According to PET-OMat-S (machine-learned potential), tetragonal tungsten(VI) oxide (WO3) (#129) ([001] axis strained uniaxially by +1.5%) has a volume of 14.5 Å³ per atom. Experiment gives unstrained WO3 (P4/nmm) a volume of 13.83 Å³/atom (diffraction).
According to r²SCAN, tetragonal Ti2Pt2GeSi (#115) ((001) biaxial strain, ε = +1.5%) has a volume of 17.4 Å³ per atom.
At the LDA level, monoclinic PbGe5 (#4) shows a volume of 21.8 Å³ per atom.
According to SevenNet-0 (machine-learned potential), PbB2SiO6 (R-3) has a volume of 10.7 Å³ per atom.
According to LDA, matlockite (PbFCl) (#129) ((100) biaxial strain, ε = -2%) has a volume of 18.6 Å³ per atom. In experiments on unstrained PbFCl (P4/nmm), the volume is 20.32 Å³/atom (diffraction).
At the PBEsol level, tetragonal HfSi5N8 (#82) ([001] axis strained uniaxially by -1.6%) shows a volume of 10.4 Å³ per atom.
According to LDA, monoclinic In4GaP5 (#8) has a volume of 23.7 Å³ per atom.
At the rVV10 level, trigonal Mn2SbBr (#156) shows a volume of 25.2 Å³ per atom.